{"compound": "Cu2O", "space_group": "Pn-3m", "system": "+0.75% uniaxial strain along [111]", "method": "PET-OMAD-S (machine-learned potential)", "cell volume per atom [Å3/atom]": 12.6, "experiment": "unstrained Cu2O (Pn-3m): volume 12.97 Å³/atom (diffraction)"}
{"compound": "antifluorite magnesium methanide", "system": "-1.5% biaxial strain in the (001) plane", "method": "r²SCAN", "strain energy [meV/atom]": 5.733, "average in-plane stress (tensile positive) [GPa]": -4.761}
{"compound": "Ag1 Cu1 Ge1 Pb1 S3 Se1", "space_group": "P1", "method": "HSE06", "ΔE_f [eV atom⁻¹]": -0.40}
{"compound": "Hf2 V2 W3", "space_group": "R-3m", "system": "on the lattice of Ti2V2W3", "method": "PBEsol", "mean density of states in a window of roughly ±0.2 eV centred on E_F [states/eV per atom]": 1.127}
{"compound": "ordered ZnSe₀.₅Te₀.₅", "space_group": "R3m", "system": "+3% biaxial strain in the (0001) plane", "method": "r²SCAN", "cell volume per atom [Å3/atom]": 26.7}
{"compound": "Ag1 Sn1 Y2", "space_group": "Fm-3m", "method": "PBEsol", "frequency of the lowest Γ-point optical mode (negative values denote imaginary frequencies) [cm-1]": 72.76, "electron-phonon coupling parameter": 0.426, "electron mean free path at 300 K [nm]": 3.593}
{"compound": "Ba1 Ca1 O1 S1", "space_group": "P6₃mc", "method": "PBEsol", "compression modulus [GPa]": 53}
{"compound": "tetragonal SrCuO₂", "system": "+0.75% uniaxial strain along [100]", "method": "HSE06", "cell volume per atom [Å3/atom]": 13.2}
{"compound": "ordered Rb₀.₅Cs₀.₅IS₃", "space_group": "Pm", "method": "HSE06", "average distance from the S site to its first coordination shell [angstrom]": 2.296}
{"compound": "B1 Ga2 In1 P4", "space_group": "R3m", "system": "+1% biaxial strain in the (0001) plane, other dimensions held", "method": "evGW0@r²SCAN", "calculated minimum direct band gap [eV]": 0.925}
{"compound": "ordered Sb₀.₅P₀.₅As₂Ga₂", "space_group": "R3m", "system": "at 2 GPa", "method": "r²SCAN", "mean density of states in a window of roughly ±0.2 eV centred on E_F [states/eV per atom]": 0.328}
{"compound": "ordered Mg₀.₇₅Zn₀.₂₅O", "space_group": "Pm-3m", "system": "-1% biaxial strain in the (001) plane", "method": "LDA", "strain energy [meV/atom]": 2.140, "average in-plane stress (tensile positive) [GPa]": -3.852}